crystal & space group & case & theory & average volume per atom [Å3/atom] & experimental value \\
\hline
LaScAl2O6 & P4/mmm & (2+2) SL & PBEsol & 10.1 & - \\
w-aluminum nitride & - & - & PBEsol & 10.5 & volume = 10.43 Å³/atom (diffraction) \\
TiTaC & Cmmm & - & PET-OMat-S (machine-learned potential) & 13.7 & - \\
Y2HfTiC8 & Pmmm & (2+2) SL & PBE & 10.0 & - \\
cubic perovskite LAO & - & - & PBEsol & 10.7 & volume = 11.11 Å³/atom (diffraction) \\
K2TlInO2Se2 & Pmm2 & (2+2) SL & SevenNet-0 (machine-learned potential) & 27.7 & - \\
RhPt & P4/mmm & 1 + 1 superlattice & LDA & 14.0 & - \\
In2NaLiO2 & P4/mmm & (2+2) SL & MACE-MPA-0 (machine-learned potential) & 15.4 & - \\
SnSi3 & P3m1 & - & GFN1-xTB (tight binding) & 24.1 & - \\
CuAu-ordered GaAs0.5Sb0.5 & - & - & PET-OMat-S+D3(BJ) (machine-learned potential) & 25.8 & - \\
SnPb & P4/mmm & (3+3) SL & PET-OMat-S (machine-learned potential) & 30.1 & - \\
Mg2CdP2 & P-4m2 & - & MACE-MPA-0 (machine-learned potential) & 20.0 & - \\
ZnTiCSe & Pmm2 & - & LDA & 16.7 & - \\
TaVNb2N4 & Pmm2 & (1+1) SL & AM05 & 10.1 & - \\
Hf2CN & R-3m & - & r2SCAN & 12.0 & - \\
CdHgSSe & P222 & (2+2) SL & Stillinger-Weber (force field) & 26.4 & - \\